Calculated properties

gold gallium antimonide (Au2GaSb) (space group I-42d), (110) surface, film 9.6 angstroms in thickness | DFT (LDA) | density of electronic states g(E) within roughly 0.2 eV on either side of the Fermi level: 0.433 states/eV per atom
Sc2IrCo3 intermetallic (space group R-3m), Sc_{Ir} (q = 0) center, 24 atoms per supercell | DFT-HSE06 | density of electronic states g(E) within roughly 0.4 eV on either side of the Fermi level: 0.695 states/eV per atom
gold (Au) (space group C2/m), (100) surface, film 8.9 angstroms in thickness | DFT-HSE06 | calculated bandgap energy: 0.00 eV [experiment: bulk Au (Fm-3m): band gap = 0 eV (a metal, no gap)]
lithium strontium tin selenide (Li2SrSnSe4) (space group I-42m), Sr_{Li} (q = 0) center, 32-atom cell, chemical potentials of the pure elements | rev-vdW-DF2 (remark: doubtful: it includes the strain energy of another functional's geometry) | formation enthalpy: -0.22 eV